Within HSE12, rubidium nickel arsenide (Rb₂NiAs₂) in C2/c is found to have a calculated largest E_g near the Fermi energy of 1.921 eV and a calculated gap between the highest occupied and lowest unoccupied levels of 1.921 eV. Within DSH, a Se_Cl center in Cl₂O₅Sb₄ in P2₁/c (1/8 substitution) is found to have a calculated largest E_g near the Fermi energy of 2.086 eV, a calculated gap between the highest occupied and lowest unoccupied levels of 1.899 eV, a total magnetization of the cell of 1 μB and a max. atomic spin moment m_s of 0.479 μB. Measurements on Cl2O5Sb4 (P21/c) find an optical gap of 3.38 eV (from a Tauc plot that assumes a direct gap, at an unstated temperature, by diffuse reflectance, on a powder). Pt substituting for Hg in cinnabar-type HgSe in P3221 (1 in 12) was studied in optB88-vdW, where its calculated largest E_g near the Fermi energy equals 0.300 eV and its calculated gap between the highest occupied and lowest unoccupied levels equals 0.300 eV. Experimentally, undoped HgSe (F-43m) has a band gap of 0.0 eV (zero-gap material). Within WC, pyrite-type CdSe₂ is found to have a calculated largest E_g near the Fermi energy of 0.498 eV and a calculated gap between the highest occupied and lowest unoccupied levels of 0.498 eV. Br substituting for I (site 1 of 2) in NaIn2BiI6 in R3 (4.17% Br) was studied in DFT-HSE06, where its calculated largest E_g near the Fermi energy equals 2.554 eV and its calculated gap between the highest occupied and lowest unoccupied levels equals 2.554 eV. Within revPBE0, lead cadmium sulfide (Pb₂CdS₃) in P3̄m1 is found to have a calculated largest E_g near the Fermi energy of 1.889 eV and a calculated gap between the highest occupied and lowest unoccupied levels of 1.889 eV. A neutral V_Se center in AgAlSe₂ (silver aluminum diselenide) in R3̄m (supercell of 28 atoms) was studied in AK13, where its calculated largest E_g near the Fermi energy equals 0.945 eV and its calculated gap between the highest occupied and lowest unoccupied levels equals 0.945 eV. As measured, undoped AgAlSe2 (I-42d) has a band gap of 2.7 eV (powder, diffuse reflectance). hexagonal perovskite Ba₅Nb₄O₁₅ was studied in vdW-DF-cx, where its calculated largest E_g near the Fermi energy equals 2.706 eV and its calculated gap between the highest occupied and lowest unoccupied levels equals 2.706 eV. Experimentally, Ba5Nb4O15 (P-3m1) has a band gap of 3.59 eV (powder, UV-vis diffuse reflectance). Within DFT-HSE06, KGeCl₃ (potassium trichlorogermanate) in P2₁/m is found to have a calculated largest E_g near the Fermi energy of 4.553 eV and a calculated gap between the highest occupied and lowest unoccupied levels of 4.553 eV. A neutral Srᵢ center in strontium lead telluride (Sr₃PbTe₄) in P4/mmm (supercell of 32 atoms) was studied in DD-PBE0, where its calculated largest E_g near the Fermi energy equals 1.191 eV and its calculated gap between the highest occupied and lowest unoccupied levels equals 1.191 eV. A neutral V_Rb center in rubidium potassium platinum telluride (RbKPtTe₂) in Imm2 (supercell of 40 atoms) was studied in LC-ωPBE (remark: doubtful), where its calculated largest E_g near the Fermi energy equals 3.310 eV, its calculated gap between the highest occupied and lowest unoccupied levels equals 3.310 eV and its total magnetization of the cell equals 1 μB. Within DFT-HSE06, a Cl_Te center in Ga₄Sb₂SnTe in I4̄2m (1/4 substitution) is found to have a calculated largest E_g near the Fermi energy of 0.521 eV and a calculated gap between the highest occupied and lowest unoccupied levels of 0.000 eV. A Cd_Cu center in delafossite CuO₂Sc in R3̄m (1/7 substitution) was studied in vdW-DF2, where its calculated largest E_g near the Fermi energy equals 1.291 eV and its calculated gap between the highest occupied and lowest unoccupied levels equals 0.000 eV. In the lab, undoped CuO2Sc (3-layer polytype, R-3m) shows an optical gap of 3.88 eV (powder, UV-vis absorption spectra). Within HSE06+D3(BJ), In substituting for Zr in Zr3TiSe8 in R-3m (1 in 6) is found to have a calculated largest E_g near the Fermi energy of 0.257 eV and a calculated gap between the highest occupied and lowest unoccupied levels of 0.000 eV. A Bi_Si center (site 1 of 2) in CsSiTe₃ in Cc (1/8 substitution) was studied in DFT-r2SCAN, where its calculated largest E_g near the Fermi energy equals 0.653 eV and its calculated gap between the highest occupied and lowest unoccupied levels equals 0.000 eV. Within DFT-PBEsol, a neutral Seᵢ center in BiKSSe in R3m (supercell of 28 atoms) is found to have a calculated largest E_g near the Fermi energy of 0.903 eV and a calculated gap between the highest occupied and lowest unoccupied levels of 0.903 eV. calcium gadolinium oxide (CaGd₂O₄) in Fd3̄m was studied in HISS, where its calculated largest E_g near the Fermi energy equals 5.904 eV, its calculated gap between the highest occupied and lowest unoccupied levels equals 5.904 eV and its max. atomic spin moment m_s equals 6.929 μB. A neutral As_P center in As₂Ga₄PSb in Amm2 (supercell of 32 atoms) was studied in PBEsol0, where its calculated largest E_g near the Fermi energy equals 1.098 eV and its calculated gap between the highest occupied and lowest unoccupied levels equals 1.098 eV. Within DSH+SOC, GaP (gallium monophosphide) is found to have a calculated largest E_g near the Fermi energy of 2.321 eV and a calculated gap between the highest occupied and lowest unoccupied levels of 2.321 eV. In experiments on it, the band gap is 2.25 eV (p-type). Within HSE06+D3(BJ), a neutral S vacancy (site 2 of 2) in TaS2H in R3m (28-atom cell) is found to have a calculated largest E_g near the Fermi energy of 1.128 eV and a calculated gap between the highest occupied and lowest unoccupied levels of 1.128 eV. A Li_V center in tetragonal lanthanum orthovanadate in I4₁/amd (1/6 substitution) was studied in r2SCAN0 (remark: doubtful), where its calculated largest E_g near the Fermi energy equals 3.939 eV and its calculated gap between the highest occupied and lowest unoccupied levels equals 3.939 eV. Measurements on undoped LaVO4 (monoclinic monazite, P21/c) find a band gap of 3.5 eV (powder). Within r2SCAN+rVV10, Cu₂FeS₄Si in Pmn2₁ is found to have a calculated largest E_g near the Fermi energy of 0.669 eV and a calculated gap between the highest occupied and lowest unoccupied levels of 0.669 eV. Within HISS, a Zn_Hg center in AgCuHgSe₄Si in I4̄ (1/4 substitution) is found to have a calculated largest E_g near the Fermi energy of 1.539 eV and a calculated gap between the highest occupied and lowest unoccupied levels of 1.539 eV. Within DFT-HSE06, a Cd_Cu center in barium copper oxide (BaCu₂O₂) in I4₁/amd (1/12 substitution) is found to have a calculated largest E_g near the Fermi energy of 1.338 eV, a calculated gap between the highest occupied and lowest unoccupied levels of 0.765 eV, a total magnetization of the cell of 0.999 μB and a max. atomic spin moment m_s of 0.177 μB. Within rev-vdW-DF2, Ge2As2Te5 in P-3m1 is found to have a calculated largest E_g near the Fermi energy of 0.243 eV and a calculated gap between the highest occupied and lowest unoccupied levels of 0.243 eV. Within r2SCANh+SOC, As₃Ga₃In₂Sb₂ in Cm is found to have a calculated largest E_g near the Fermi energy of 0.266 eV and a calculated gap between the highest occupied and lowest unoccupied levels of 0.266 eV. S substituting for Se (6-fold site) in Sb2Se2Te in R3m (1 in 14) was studied in DD-RSH-CAM, where its calculated largest E_g near the Fermi energy equals 0.597 eV and its calculated gap between the highest occupied and lowest unoccupied levels equals 0.597 eV. Within MN15, baddeleyite-type TiO2 in P21/c is found to have a calculated largest E_g near the Fermi energy of 5.657 eV and a calculated gap between the highest occupied and lowest unoccupied levels of 5.657 eV. When TiO2 (phase not stated) is measured, the band gap is 3.1 eV (298 K). A Se_S center (6-fold site) in La₃NOS₂ in C2/m (1/8 substitution) was studied in GW (G0W0@r2SCAN), where its calculated largest E_g near the Fermi energy equals 2.938 eV and its calculated gap between the highest occupied and lowest unoccupied levels equals 2.938 eV. Within LAK, FH₂MgRb in P4/mmm is found to have a calculated largest E_g near the Fermi energy of 3.495 eV and a calculated gap between the highest occupied and lowest unoccupied levels of 3.495 eV. Within DD-RSH-CAM, a neutral V_O center (site 2 of 3) in BaBr₂O₆ in C2/c (supercell of 36 atoms) is found to have a calculated largest E_g near the Fermi energy of 6.777 eV and a calculated gap between the highest occupied and lowest unoccupied levels of 6.777 eV. B substituting for Al in AgAlTe2 in I-42d (1 in 8) was studied in DD-RSH-CAM, where its calculated largest E_g near the Fermi energy equals 2.175 eV and its calculated gap between the highest occupied and lowest unoccupied levels equals 2.175 eV. Experimentally, undoped AgAlTe2 (chalcopyrite, I-42d) has a band gap of 2.27 eV (300 K).